Calculated properties

compound  symmetry  system  theory  remark  result  measured
β-Zr  Im-3m  -  GGA-PBEsol  -  ⟨d_NN⟩ 3.044 Å; unit-cell edge length a 3.514 Å; average of the 8 shortest interatomic distances from the Zr site 3.044 Å  a = 3.609 Å (BCC, above 862 C)
LiNbO3-type manganese metastannate  -  at 2.5 GPa  GGA-PBEsol  doubtful  density of electronic states g(E) within roughly 0.2 eV on either side of the Fermi level 0.098 states/eV per atom; spin polarisation near the Fermi level 79.05 %  -
tetragonal IrAgRuAl9  P4mm  -  MACE-MPA-0 (machine-learned potential)  -  lowest Γ-point phonon frequency excluding acoustic modes (imaginary reported as negative) 40.59 cm⁻¹  -
rhombohedral Li8CeO6  R-3  -  HSE  -  calculated min. direct gap 4.671 eV  -
monoclinic TiV3O8  P2/m  -2.25% biaxial strain in the (001) plane, other dimensions held  GGA-PBEsol  -  density of electronic states g(E) within roughly 0.4 eV on either side of the Fermi level 0.438 states/eV per atom; spin polarisation near the Fermi level 66.09 %; highest spin magnetic moment among all atomic sites 1.079 Bohr magnetons; E_strained − E_unstrained 18.04 meV per atom; average in-plane normal stress (+ tensile, − compressive) -12.61 GPa  -
Ni6BSi2  P-62m  +0.8% biaxial strain in the (10-10) plane  GGA-PBE  -  volume 10.4 Å³ per atom  unstrained Ni6BSi2 (P-62m): volume 10.38 Å³/atom (diffraction)
hexagonal TiMoN2  P-6m2  -  GGA-PBE  -  density of electronic states g(E) within roughly 0.2 eV on either side of the Fermi level 0.335 states/eV per atom; mean magnitude of the group velocity on the Fermi surface 2.128 10⁵ m/s  -
tetragonal InLiO  P4/mmm  +1.5% biaxial strain in the (001) plane  LDA  -  density of electronic states g(E) within roughly 0.2 eV on either side of the Fermi level 0.155 states/eV per atom; E_strained − E_unstrained 3.088 meV per atom; average in-plane normal stress (+ tensile, − compressive) 2.463 GPa  -
VBr2  P-3m1  -  PET-OMat-S+D3(BJ) (machine-learned potential)  not the ground state  volume 24.7 Å³ per atom  -
hexagonal Ti2MoAlC2  P63mc  at 2.5 GPa  RPBE  -  density of electronic states g(E) within roughly 0.4 eV on either side of the Fermi level 0.361 states/eV per atom  -
ZnO (zinc monoxide)  -  -2% uniaxial strain along [0001]  GGA-PBE  without LO-TO splitting  highest Γ-point phonon frequency 514 cm⁻¹  ZnO (P63mc): highest zone-centre phonon 552 cm⁻¹ (the silent B1 mode, at 10 K, by inelastic neutron scattering, on a single crystal)
tetragonal TaP (tantalum monophosphide)  I41md  -2.4% uniaxial strain along [100], other dimensions held  PET-OMAD-S (machine-learned potential)  without LO-TO splitting  highest Γ-point phonon frequency 407 cm⁻¹  unstrained TaP (I41md): highest zone-centre phonon 411 cm⁻¹ (single crystal, Raman at room temperature)
rhombohedral AuLi5Cl6  R3  -  LDA  -  average electron effective mass 0.51 m₀  -
rhombohedral Ru2Nb3N5  R-3m  at 9 GPa  GGA-PBE  -  volume 10.1 Å³ per atom  -
tetragonal LiCa2GaO4  P4/mmm  -  MACE-MPA-0 (machine-learned potential)  -  formation enthalpy -2.26 eV per atom  -
tetragonal Ge2Si  I-4m2  -  GLLB-SC  -  hole conductivity effective mass (directional harmonic mean) 0.129 m₀  -